Simulation summary

In2Al2N3As [Pm], O substituting for N (site 1 of 3), 16.7% O by r2SCAN meta-GGA -> computed E_gap (HOMO-LUMO) 0.000 eV
fluorite-type CoSi2 [Fm-3m], (111) surface, 15.3 Å film by AM05 (remark: doubtful: it includes the strain energy of another functional's geometry) -> surface energy per unit area 1.78 J m⁻²
SiGe [Cm] by DFT (PBEsol) -> enthalpy of formation 0.02 eV atom⁻¹
In6Te3Se2S [Cm], two-dimensional crystal, 1L by PBE+D3(BJ) (remark: doubtful) -> ionisation energy 5.21 eV
Mo2SeTe3 [Pm] by PBE+D3(BJ) -> enthalpy of formation -0.32 eV atom⁻¹
Ta3NbC4 [I4/mmm], neutral C vacancy defect (Vac_C) (next to 1 Nb and 5 Ta), 32 atoms/cell by r2SCAN meta-GGA -> avg. 1NN radial relaxation around the defect (+ outward, − inward) 0.035 Å, maximum displacement of a host atom from its unrelaxed position 0.062 Å
beta-InSe [P6_3/mmc], two-dimensional crystal, 3L by HSE06@PBE -> computed lowest direct band-gap energy E_dir 1.448 eV; vs experiment: bulk InSe (P63/mmc): band gap 1.28 eV
Ga4As3P [P-43m], Te substituting for P, 1 in 4 by BLYP (remark: doubtful: it includes the strain energy of another functional's geometry) -> ΔE_sub 0.98 eV
Rh [Fm-3m], (111)-oriented surface, 8.9 Å thick by r2SCAN meta-GGA -> work function 5.09 eV; vs experiment: work function 5.46 eV (single crystal, (111) face, recommended value from a review of measurements)
GeSb2Te4 [R3m], neutral Sb vacancy defect (Vac_Sb) (site 2 of 2), 28 atoms/cell by rev-vdW-DF2 -> avg. 1NN radial relaxation around the defect (+ outward, − inward) -0.055 Å, maximum displacement of a host atom from its unrelaxed position 0.402 Å
Y2O3, (100) slab, ~11 Å thick by DFT (PBEsol) -> cell length a 3.471 Å, b-axis lattice constant 8.558 Å, average nearest-neighbor distance 2.210 Å, thickness excluding van der Waals radii 10.28 Å
PbHgTe2 [P3m1], two-dimensional crystal, 2L by r2SCAN+D3(BJ) -> electron affinity χ 5.17 eV
3R-NbS2 [R3m], sheet, 2 layers by DFT (PBE) -> average DOS within approximately ±0.2 eV of the Fermi level 0.857 states/eV per atom
chalcostibite CuSbS2 [Pnma], (100)-oriented surface, 12.0 Å thick by r2SCAN meta-GGA -> electron affinity χ 4.79 eV; vs experiment: CuSbS2 (Pnma): electron affinity 3.43 eV (XPS)
In3Ga2P2As3 [R3m] by MACE-MPA-0+D3(BJ) (machine-learned potential) -> enthalpy of formation -0.21 eV atom⁻¹
Cs3KPb2O6 [Pm] by DFT-LDA (remark: doubtful: it includes the strain energy of another functional's geometry) -> enthalpy of mixing ΔH_mix from the Cmcm end members Cs2PbO3 and K2PbO3 5.262 meV atom⁻¹